Compound	Space group	expt.	Method	Result
spinel-type BeP2N4	-	-	DFT-HSE06	calculated least direct gap 5.31 eV; density 4.04 g/cm³; energy above competing phases 228 meV/atom
rhombohedral SnPbTeSe	R3m, No. 160	-	r2SCAN+rVV10	calculated least direct gap 0.27 eV
monoclinic In6Se7	P21/m, No. 11	smallest direct gap 0.77 eV (300 K, microthermoreflectance)	DFT-HSE06	calculated least direct gap 0.31 eV
KLuZnTe3	Cmcm	-	DFT-HSE06	calculated least direct gap 2.11 eV; calculated band gap with spin-orbit coupling 1.84 eV